Computed values

tetragonal Fe$_2$Ni$_2$H (space group P4/mmm) | DFT (PBE) | V/N: 9.5 Å^3/atom
monoclinic Mn(NH$_3$)$_2$Cl$_2$ (space group C2/m) | r2SCAN+rVV10 | V/N: 11.2 Å^3/atom
rhombohedral Sr$_4$Co$_4$O$_{11}$ (space group R-3m) | r2SCAN+U | V/N: 12.8 Å^3/atom
rhombohedral LuCu$_3$S$_3$ (space group R-3) | r2SCAN meta-GGA | V/N: 17.0 Å^3/atom
cubic PbCu$_6$O$_8$ (space group Fm-3m) | r2SCAN meta-GGA | V/N: 13.1 Å^3/atom
monoclinic LiAuI$_4$ (space group P2$_1$/c) | DFT (PBE) | V/N: 36.8 Å^3/atom [measured: volume 33.09 Å³/atom (diffraction)]
rhombohedral PbNiF$_6$ (space group R-3) | DFT (PBE) | V/N: 16.1 Å^3/atom [measured: volume 13.71 Å³/atom (diffraction)]
barium erbium niobate (space group I4/m, no. 87) | DFT (PBE) | V/N: 15.2 Å^3/atom
hexagonal Ti$_3$NiBe$_3$Al$_2$ (space group P-62m) | r2SCAN meta-GGA | V/N: 13.2 Å^3/atom
9R-cesium nickel trifluoride | r2SCAN+U | V/N: 16.2 Å^3/atom [measured: CsNiF3 (P63/mmc): volume 17.60 Å³/atom (diffraction)]
monoclinic Na$_2$HoScO$_4$ (space group P2/m) | optB86b-vdW | V/N: 12.7 Å^3/atom
trigonal Li$_2$CaPo$_2$ (space group P-3m1) | DFT (PBE) | V/N: 29.2 Å^3/atom
monoclinic K$_2$LiVO$_4$ (space group C2/m) | r2SCAN meta-GGA | V/N: 15.0 Å^3/atom [measured: volume 15.24 Å³/atom (diffraction)]
TaWS4 (space group Pm) | r2SCAN+rVV10 | V/N: 18.7 Å^3/atom
Na5Fe4O8 (space group P-4) | r2SCAN meta-GGA | V/N: 13.3 Å^3/atom
rhombohedral SrYbO$_2$ (space group R-3m) | r2SCAN meta-GGA | V/N: 15.2 Å^3/atom